Computed values

HfNb$_{2}$WC$_{4}$ in Cm
functional: vdW-DF-cx
volume: 11.2 Å^3/atom

CoPtSe$_{4}$ in P2/m
functional: r2SCAN+rVV10
cell length a: 5.012 Å
unit-cell parameter b: 3.622 Å
lattice constant c: 6.302 Å
theoretical density: 8.274 g/cm3
mean nearest-neighbour (NN) spacing: 2.395 Å
β angle of the conventional unit cell: 90.66 °

Sr$_{6}$NbO$_{8}$ in I4/mmm, sulfur substitutional on oxygen (SO) (6-fold site), 1 in 16
functional: r2SCAN+D3(BJ)
DOS within ~0.4 eV of E$_{F}$: 0.433 states/eV per atom

bcc Cr, substitutional vanadium, 1 in 32
functional: r2SCAN+rVV10
substitution energy E$_{sub}$: -0.36 eV

MgPbSSe in P$\bar{6}$m2, (11$\bar{2}$0)-oriented surface, 8.0 Å film
functional: PBEsol
ionization energy: 5.24 eV

BaIr in P63/mmc, (11-20) surface, 7.9 Å film
functional: BEEF-vdW
remark: doubtful
DOS within ~0.2 eV of E$_{F}$: 0.669 states/eV per atom

CuInTe$_{2}$ in R3m, neutral copper self-interstitial (Cu$_{i}$), 28-atom cell
functional: PBEsol
DOS within ~0.4 eV of E$_{F}$: 0.199 states/eV per atom

K$_{2}$H$_{6}$CoP$_{2}$O$_{8}$ in C2/m, neutral hydrogen vacancy (VH) (next to 1 P), 38-atom cell
functional: HSE06
calculated largest gap near E$_{F}$: 2.981 eV
calculated energy separation between the highest filled and lowest empty states: 2.981 eV
total spin moment m$_{s}$ of the cell: 5 μ_B
largest atomic spin magnetic moment: 2.709 μ_B

Hf2TaMoSi2 in Pmn21, (100) surface, 7.0 Å film
functional: PBEsol
DOS within ~0.2 eV of E$_{F}$: 0.708 states/eV per atom

monoclinic CsTaP2O8 in C2/m, N replacing O (N(O)) (site 2 of 3), site fraction 1/24
functional: HISS
calculated largest gap near E$_{F}$: 3.751 eV
calculated energy separation between the highest filled and lowest empty states: 3.751 eV
total spin moment m$_{s}$ of the cell: 1 μ_B
largest atomic spin magnetic moment: 0.556 μ_B

Co$_{4}$Pt$_{5}$Zn in P4/mmm, (110)-oriented surface, 7.6 Å film
functional: HSE06
remark: doubtful: the run may have ended in a false, metastable or unconverged electronic or spin state
E$_{vac}$ − E$_{F}$: 4.76 eV

CrGeO$_{4}$ in I4$_{1}$md, neutral germanium vacancy (VGe), 36-atom cell, from the pure elements
functional: BLYP
remark: doubtful: it includes the strain energy of another functional's geometry
energy of formation: 5.74 eV

Au2CuSn3 in P6322
functional: r2SCAN+D3(BJ)
volume: 21.2 Å^3/atom

cubic InN, zirconium substitutional on indium (ZrIn), 6.25% Zr
functional: r2SCAN
cell length a: 5.007 Å
average distance from the dopant site to its 4 nearest neighbors: 2.086 Å
change in average atomic volume: 0.457 %

ordered CoSi$_{0.5}$Ge$_{0.5}$ in Cm
functional: LDA
remark: doubtful: it includes the strain energy of another functional's geometry
formation energy: -0.46 eV per atom

Ag$_{4}$TeO$_{4}$S in P2$_{1}$3, copper substitutional on silver (CuAg) (3-fold site), 1 in 16
functional: r2SCAN
substitution energy E$_{sub}$: 0.37 eV

SrRh2Sn2 in I4/mmm, (101) surface, 8.2 Å film
functional: MS-PBEl
remark: doubtful: it includes the strain energy of another functional's geometry
E$_{surf}$: 1.13 J m-2

Sc4Cu4Al4In3Sn in Immm
functional: MACE-MPA-0 (machine-learned potential)
Hill shear modulus: 47.62 GPa
VRH-averaged elastic modulus E: 119.1 GPa
highest phonon frequency at q = 0 for the cell used in the calculation: 290.3 cm-1
E$_{mix}$ (ref. ScCuAlSn and ScCuAlIn, both Pmmm): -1.311 meV atom⁻¹
Poisson's ratio from the Hill-averaged bulk and shear moduli: 0.250
speed of sound (longitudinal, polycrystalline): 4.970 km/s

CaMn$_{2}$SnO$_{6}$ in R3, cadmium substitutional on manganese (CdMn) (site 2 of 2), 1 in 8
functional: BEEF-vdW
remark: doubtful: it includes the strain energy of another functional's geometry
substitution energy E$_{sub}$: 1.06 eV

ordered Ga$_{0.5}$Al$_{0.5}$P$_{0.5}$Sb$_{0.5}$ in Cm, (010)-oriented surface, 6.1 Å film
functional: HSE06
calculated smallest direct gap: 1.353 eV

Ca3EuP2Br2 in Pm
functional: PBEsol
volume: 26.4 Å^3/atom

MgZn$_{2}$O$_{3}$ in P$\bar{3}$m1, (11$\bar{2}$0)-oriented surface, 4.5 Å film
functional: HSE06
calculated smallest direct gap: 1.311 eV
measured: MgZn2O3 (alloy, P63mc): band gap = 3.99 eV (film, optical transmission)

TiNbMo$_{14}$ in Cmmm, neutral niobium antisite on the molybdenum site (NbMo) (site 1 of 6), 32-atom cell
functional: r2SCAN+D3(BJ)
DOS within ~0.4 eV of E$_{F}$: 0.516 states/eV per atom

Pt$_{5}$Ni in Cmmm, (010)-oriented surface, 17.4 Å film
functional: optB86b-vdW
E$_{vac}$ − E$_{F}$: 5.81 eV